ScRuGa (Cmcm, no. 63) by HSEsol -> calculated band gap 0.0 eV
hexagonal Hf2PbN (P6_3/mmc) by HSE12s -> volume 17 Å³/atom
AsSeCl (C2/m, no. 12), 4 GPa by LDA -> lowest optical phonon at the zone centre (negative if imaginary) 76.88 cm⁻¹
NiAs-type MgO (P63/mmc) by r2SCAN0 -> calculated band gap 7.6 eV [lab value: MgO (rock salt, Fm-3m): band gap = 7.7 eV]
YMo2Si2C (P4/mmm) by r²SCAN -> resistivity at 300 K 59 μΩ cm
BaScAgS$_{2}$Te (Cmcm, no. 63) by GW (G₀W₀@HSE06) -> calculated band gap 1.6 eV
SnSi$_{2}$O$_{6}$ (Ima2, no. 46) by r²SCAN -> density 3.385 g/cm³, mean distance to the nearest neighbour 1.648 Å, lattice constant a 9.378 Å, lattice constant b 4.991 Å, lattice constant c 11.36 Å, mean distance from Si to its 4 nearest neighbours 1.616 Å
VSi2C3 (P3m1) by r²SCAN -> calculated band gap 0.0 eV
Zr$_{2}$TaRh$_{9}$ (P$\bar{3}$m1, no. 164) by GGA-PBEsol -> formation energy -0.7 eV/atom
Mg$_{2}$Pd$_{3}$As (R$\bar{3}$m, no. 166) by SevenNet-0 (machine-learned potential) -> bulk modulus 103 GPa
MnNiP$_{4}$ (P2/m, no. 10) by SevenNet-l3i5 (machine-learned potential) -> lowest optical phonon at the zone centre (negative if imaginary) 102.7 cm⁻¹
rhombohedral BTO (R3m, no. 160) by mBEEF -> volume 13 Å³/atom [lab value: volume = 12.84 Å³/atom (diffraction)]
Al$_{4}$NP$_{2}$As (Pm, no. 6), in the unit cell of Ga$_{4}$NP$_{2}$As by mTASK -> calculated smallest direct gap 1.117 eV
BiSbSeTe$_{2}$ (R$\bar{3}$m, no. 166) by HSE06 -> calculated smallest direct gap 0.497 eV, hole mass (harmonic mean over directions) 0.150 m_e
LaPt$_{2}$Al (R$\bar{3}$m, no. 166) by HSE06 -> elastic Debye temperature 222.2 K
Sc$_{2}$Zr$_{2}$CoNiZn$_{2}$ (I4mm, no. 107), 4 GPa by r²SCAN -> lowest optical phonon at the zone centre (negative if imaginary) 86.69 cm⁻¹
YSc$_{2}$GaN$_{4}$ (Pmmm, no. 47) by HSE06 -> calculated band gap 1.6 eV
MnV$_{4}$W (F$\bar{4}$3m, no. 216) by LDA -> calculated band gap 0.0 eV
Ru7Ir (Fmm2) by GGA-PBEsol -> elastic Debye temperature 550.4 K
SnSi$_{5}$ (I$\bar{4}$m2, no. 119) by GGA-PBEsol -> volume 22 Å³/atom
Ta$_{2}$NbRuN$_{4}$ (Pmm2, no. 25) by r²SCAN -> formation energy -0.8 eV/atom
SnGe7Si4 (P3m1) by GFN1-xTB (tight binding) -> bulk modulus 70 GPa
LiThNS (R-3m) by optPBE-vdW -> electron effective mass 0.69 m_e
Pd$_{2}$InHf (P4/mmm, no. 123), in the unit cell of Pd$_{2}$InAl by r²SCAN -> mean distance to the nearest neighbour 2.742 Å, mean distance from the Hf site to its 8 nearest neighbours 2.751 Å